Computed values

We ran DFT-r2SCAN on BiP$_{3}$O$_{9}$ in No. 14 and found that its volume is 13.2 Å³/atom. Experimentally, BiP3O9 (P21/c) has a volume of 13.07 Å³/atom (diffraction). We ran DFT-r2SCAN on Ca$_{2}$PbMoO$_{6}$ in No. 7 and found that its volume is 13.7 Å³/atom. When SiHCl in No. 62 is calculated with r2SCAN+rVV10, the volume is 21.5 Å³/atom. When Hf$_{2}$SiAsTe$_{2}$ in No. 115 is calculated with DFT-r2SCAN, the volume is 23.8 Å³/atom.